Formula & Space group & Case & observed & Functional & Result \\
\hline
CeRhAs & Pnma & - & - & LDA & computed energy band gap 0.00 eV \\
Heusler Ru$_2$VSi & - & - & - & OFR2 & computed energy band gap 0.00 eV \\
KYbW2O8 & C2/c & - & - & vdW-DF-cx & cell volume per atom 12.9 A^3/atom \\
diamond-cubic Ge & Fd-3m & - & C44 66.799 GPa (diamond, single crystal, 298 K) & r2SCANh & elastic stiffness coefficient c$_{33}$ 132 GPa; elastic stiffness coefficient c$_{44}$ 71.1 GPa; elastic stiffness coefficient c$_{66}$ 71.1 GPa \\
L10 PtHg & - & - & a = 2.971, c = 3.825 Å (diffraction) & optB86b-vdW & unit-cell parameter a 2.997 Å; unit-cell edge length c 3.926 Å \\
tetragonal dimanganese antimonide & - & - & ordered moment 2.13 μB (Cu2Sb type, for Mn, site M(I)) & LDA & m$_{spin}$(Mn) 1.67 μB \\
δ′-LiAl$_3$ & Pm$\bar{3}$m & - & - & MS2 & cell volume per atom 15.9 A^3/atom \\
Sr$_4$V$_2$O$_4$(Se$_2$O$_5$)(SeO$_3$)$_4$ & Fdd2 & at the r2SCAN geometry & band gap 2.66 eV (powder, UV-vis diffuse reflectance) & r2SCAN0 & computed smallest direct band-gap energy E$_g$,dir 5.10 eV \\